Formula; Symmetry; experiment; Functional; Average volume per atom [A^3/atom]
rock salt yttrium antimonide; Fm3̄m; volume = 29.28 Å³/atom (diffraction); MACE-MPA-0 (machine-learned potential); 30.1
lutetium tantalate (LuTaO₄); Pc; LuTaO4 (P2/c): volume = 11.92 Å³/atom (diffraction); SevenNet-0 (machine-learned potential); 12.3
Cu₂Ag₂SO; Cmm2; -; r²SCAN; 18.4
ordered Cd₀.₅Zn₀.₅Se₀.₅Te₀.₅; R3m; -; GGA-PBE; 30.0